Calculations on Mo₈W (No. 139) (biaxially strained by +2.4% in the (100) plane) with EAM (force field) yield an average volume per atom of 16.2 A^3/atom. Calculations on In2Al2As3Sb (R3m) (+2% uniaxial strain along [1-100]) with rev-vdW-DF2 yield an average volume per atom of 28.3 A^3/atom. With LDA, we obtain for Ge₈PbSn₃ (No. 156) an average volume per atom of 25.7 A^3/atom. Calculations on AlBaInSe₂Te₂ (No. 40) with vdW-DF3-opt1 yield an average volume per atom of 32.8 A^3/atom. With LDA, we obtain for GaIn₂N₃ (No. 164) an average volume per atom of 11.2 A^3/atom. With HSE06, we obtain for Cd₄S₂SeTe (No. 115) an average volume per atom of 28.6 A^3/atom. Calculations on B1 BaO (biaxially strained by -0.5% in the (110) plane) with HSE06 yield an average volume per atom of 21.0 A^3/atom. With PBEsol, we obtain for hexagonal Ga₂S₃ an average volume per atom of 21.3 A^3/atom. When Ga2S3 (Cc) is measured, the volume is 21.34 Å³/atom (294 K, diffraction). Calculations on As₂BaCu₄ (No. 65) (at 15 GPa) with r2SCAN yield an average volume per atom of 15.8 A^3/atom. In experiments on As2BaCu4 (R-3m) at ambient pressure, the volume is 18.09 Å³/atom (diffraction). With r2SCAN, we obtain for AgCdCuSc (No. 216) an average volume per atom of 17.5 A^3/atom. Calculations on Sc₃Se₂Si (No. 71) with mBEEF yield an average volume per atom of 20.8 A^3/atom. With HSE06, we obtain for AgF₅Fr (No. 12) (biaxially strained by -1% in the (010) plane) an average volume per atom of 19.2 A^3/atom.